VCl$_3$, 2D sheet by r2SCAN (remark: not the ground state) → maximum local spin moment 1.893 Bohr magnetons
MnP-type FeP in Pnma by r2SCAN → maximum local spin moment 1.359 Bohr magnetons [experimental value: ordered moment 0.37 μB (MnP-type orthorhombic, helimagnetic, for Fe, neutron diffraction)]
Mg$_6$MnNiO$_8$ in P4/mmm by PBE+U → maximum local spin moment 4.570 Bohr magnetons
Eu5BGe3 in P63/mcm by PBE+U → maximum local spin moment 6.750 Bohr magnetons